DFT results

## Al1 Ga1 Ni3 Zn1 [P4mm, #99]
r2SCAN results
magnetic moment: 0.00 Bohr magnetons per atom

## A15 Ti3Sb
r2SCAN results
V/N: 17.9 Å³/atom
observed: volume 17.76 Å³/atom (diffraction)

## (100)-oriented Cl5 Cs2 Nd1 surface [Pnma, #62]
r²SCAN+rVV10 results
surface energy: 0.21 J/m²

## Fe4 Pt5 [I4/mmm, #139], V_Pt⁰
r2SCAN results
vacancy-induced change in total magnetic moment: -1.91 Bohr magnetons